Be2PN3 (Cmc21): theory against experiment

### Thermal expansion at 300 K
| source | value | notes |
|---|---|---|
| PET-OMAD-S (machine-learned potential) | 3.832 10⁻⁶/K | calculated |
| DFT (r2SCAN) | 3.753 10⁻⁶/K | calculated |
| DFT (PBEsol) | 3.702 10⁻⁶/K | calculated |
| measured | 6.5 10⁻⁶/K | 323 to 1173 K, high-temperature powder X-ray diffraction under Ar |